Simulation summary

Calculations on Bi substituting for Se in AlSeI (C2/m) (1 in 12) with r2SCAN+D3(BJ) yield a net spin moment of the cell of 1 μB and a largest spin moment on one atom of 0.291 μB.
Calculations on In2HfSiO7 (Cm) with r2SCAN meta-GGA yield a formation energy of -2.67 eV per atom.
Calculations on the (11-20) face of FrZnAs (P-6m2) (10.6-Å-thick slab) with GGA-PBEsol yield an ionization energy of 3.30 eV.
With GGA-PBEsol, we obtain for a neutral vacancy on the Sn sublattice (3-fold site) in Y4Ni2InSn4 (P-1) (33-atom host supercell, chemical potentials taken from the elemental phases) a formation energy of 2.98 eV.
With r2SCAN meta-GGA, we obtain for the (010) face of Ru2AgCu3 (Amm2) (5.0-Å-thick slab) a work function of 4.59 eV.
Calculations on Bi2Sb4O8BrCl (I4/mmm) with r2SCAN meta-GGA yield a hole mass (harmonic mean over directions) of 0.777 m_e, a shear modulus (Hill average) of 37.99 GPa, a Young's modulus (Hill average) of 97.74 GPa, an elastic constant C11 of 216.2 GPa, an elastic constant C12 of 42.33 GPa and an elastic constant C13 of 35.53 GPa.
With r2SCAN meta-GGA, we obtain for a Zn-for-Ga substitution in Sr2RuGa6 (P-3) (1 of 18 replaced) a substitution energy of 0.41 eV.
Calculations on a 2D slab of HfSn2S4Se2 (C2/m) (1 layer thick) with r2SCAN+D3(BJ) yield a formation energy of -0.82 eV per atom.
With PBEsol+DMFT, we obtain for Cd substituting for Ag (site 1 of 2) in AgCrTiS4 (P2/m) (1 in 4) a largest lasting moment of a d shell in the paramagnet of 2.903 μB and a largest instantaneous moment of a d shell of 3.171 μB.
With HSE06 hybrid DFT, we obtain for a neutral vacancy on the La sublattice in LaGaSe2 (Pmn21) (32-atom host supercell, chemical potentials taken from the elemental phases) (remark: doubtful: it includes the strain energy of another functional's geometry) a formation energy of 6.40 eV.
Calculations on the (11-20) face of ordered Cd0.25Zn0.75S (R3m) (9.6-Å-thick slab) with PET-OMAD-S+D3(BJ) (machine-learned potential) yield a surface energy of 0.68 J/m².
With WC, we obtain for cadmium dichloride (Fdd2) a theoretical band gap of 3.23 eV. Measurements on CdCl2 (R-3m) find a band gap of 6.4 eV (single crystal, near-normal-incidence reflectance).
Calculations on the (110) face of ordered Rb0.8K0.2I (I4/mmm) (14.5-Å-thick slab) with HSE06 hybrid DFT yield a theoretical smallest direct gap of 4.820 eV.
With EAM (force field), we obtain for Ti3Co2Cu (P-3m1) a lowest optical phonon at the zone centre (negative if imaginary) of 113.8 cm⁻¹.
With HSE06 hybrid DFT, we obtain for ordered Zr0.75Ti0.25Sb0.5As0.5 (P3m1) a density of states within about 0.4 eV of the Fermi level of 0.281 states/eV per atom.
Calculations on ordered BTe0.25Se0.75S (P1) with HSE06+D3 yield a theoretical band gap of 2.52 eV.